| Compound | Symmetry | Case | Functional | Result | expt. |
|---|---|---|---|---|---|
| ZrHf2CN2 | C2/m | oxygen substituting for nitrogen (O_N), site fraction 1/10 | HSE12s | density of states within about 0.4 eV of the Fermi energy 0.224 states/eV per atom | - |
| BiMg15Te16 | I-43m | - | MS-B86bl | computed maximum bandgap in the neighbourhood of the Fermi energy 1.912 eV; computed HOMO-LUMO energy gap ΔE_HL 0.000 eV | - |
| beta′-molybdic anhydride | - | - | r2SCAN | a-axis length 7.189 angstrom; unit-cell edge length b 7.627 angstrom; lattice parameter c 10.54 angstrom; ∠(a, c) of the conventional cell 132.0 deg | a = 7.425 Å (neutron powder diffraction, on the paper's own axes) |
| Ru | R-3m | (0001) surface, 10.7 Å film | WC | density of states within about 0.2 eV of the Fermi energy 1.073 states/eV per atom | - |